Calculations on the (11-20) ordered PbS0.5Se0.5 surface [No. 166] (8.6 Å film) with HSE06@PBE yield a calculated E_gap of 1.85 eV. Experimentally, bulk PbS0.5Se0.5 (alloy, Fm-3m) has a band gap of 0.33 eV (300 K).
With HSE06@PBE, we obtain for a neutral P(Ga) center (site 2 of 6) in ordered Ga0.75Al0.25P0.875As0.125 [No. 156] (48-atom cell) a calculated occupied-unoccupied gap of 0.603 eV.